{"formula": "L12-ordered CrPt₃", "case": "+2.25% equibiaxial strain in (110), other strain components zero", "xc": "PBEsol+DMFT", "largest screened d-shell local moment in the paramagnetic phase [Bohr magnetons]": 3.758, "largest equal-time local magnetic moment of any d shell [Bohr magnetons]": 3.951}
{"formula": "Sr₃SSe₂", "sg": "Immm, #71", "xc": "revM06", "calculated direct gap Eg,dir [eV]": 5.104}
{"formula": "ScCoIr₂B₂", "sg": "Cccm, #66", "case": "under biaxial strain of -2% in the (010) plane", "xc": "HSE03", "calculated band-gap energy [eV]": 0.00}
{"formula": "β-Ga₂O₃", "sg": "C2/m, #12", "case": "under biaxial strain of -1% in the (001) plane", "measured": "unstrained Ga2O3 (monoclinic beta, C2/m): band gap = 4.56 eV (ceramic, UV-vis absorption)", "xc": "B3PW91", "calculated band-gap energy [eV]": 4.51}
{"formula": "Cs₃RbAuBr₃", "sg": "Amm2, #38", "xc": "DFT (r2SCAN)", "orientationally averaged electronic relative permittivity εr,∞": 2.687, "long-wavelength refractive index n∞ averaged over polarisation directions": 1.639}
{"formula": "ordered NaSn₀.₅Ge₀.₅Cl₃", "sg": "R3, #146", "case": "uniaxially strained by -1% along [1-100]", "xc": "DFT (r2SCAN)", "static εr": 5.3}
{"formula": "BeZn₃Se₄", "sg": "Pm, #6", "case": "+2.4% equibiaxial strain in (010), other strain components zero", "xc": "DFT (PBEsol)", "calculated band-gap energy [eV]": 1.45}
{"formula": "CuAl₃Sb₂Te₂", "sg": "P-4m2, #115", "xc": "DFT (PBEsol)", "hole effective mass (harmonic mean over directions) [m_e]": 0.220, "VRH shear modulus G [GPa]": 26.87, "E_VRH [GPa]": 69.41, "elastic modulus C11 [GPa]": 97.58, "elastic modulus C12 [GPa]": 25.53}